rhombohedral ordered Si1.5Ge1.5N4 (R-3m) by MACE-MPA-0 (machine-learned potential) → average volume per atom 9 Å^3/atom
IrCu3 (P-6m2) by r2SCAN+SOC → average volume per atom 12 Å^3/atom
tetragonal ordered Ta1.75Nb0.25Mo (I4/mmm) by DFT-PBEsol → average volume per atom 17 Å^3/atom
orthorhombic K2PbBiSb (Ima2) by rev-vdW-DF2 → average volume per atom 43 Å^3/atom
SrY3Si4 (Cm) by DFT-PBEsol → average volume per atom 22 Å^3/atom
monoclinic copper aluminum disulfide (CuAlS2) (Pm), P = 0.5 GPa by rVV10 → average volume per atom 19 Å^3/atom [experiment: CuAlS2 (I-42d) at ambient pressure: volume 18.38 Å³/atom (diffraction)]
tetragonal HfTi5C3N3 (P4mm) by DFT-HSE06 → average volume per atom 10 Å^3/atom
Cd4HgO5 (I4/m) by DFT-r2SCAN → average volume per atom 13 Å^3/atom